C48H26N20 (P-1): theory against experiment

Volume: calculated: rVV10 10.58 Å³/atom | experiment: 10.90 Å³/atom (200 K, diffraction)